wurtzite carborundum / GGA-PBEsol / calculated energy gap: 2.12 eV [experiment: band gap 3.33 eV (2H)]
ScYAl2N4 (space group P4mm) / GGA-PBEsol / enthalpy of formation: -1.49 eV/atom
RuNiGe2 (space group P4/mmm) / PET-OMat-S (machine-learned potential) / enthalpy of formation: -0.11 eV/atom
B2 MgAg / GGA-PBEsol / average volume per atom: 17.7 Å³/atom [experiment: volume 16.85 Å³/atom (diffraction)]
rubidium azide (space group R-3m) / r²SCAN (remark: doubtful) / hole eff. mass (directional harmonic avg.): 2.369 m₀
V3CdN (space group Pm-3m) / GGA-PBEsol / average volume per atom: 12.5 Å³/atom
RuAl6 (space group R-3) / GGA-PBE / calculated energy gap: 0.00 eV
GaBPSb (space group P3m1) / GGA-PBEsol / average volume per atom: 18.9 Å³/atom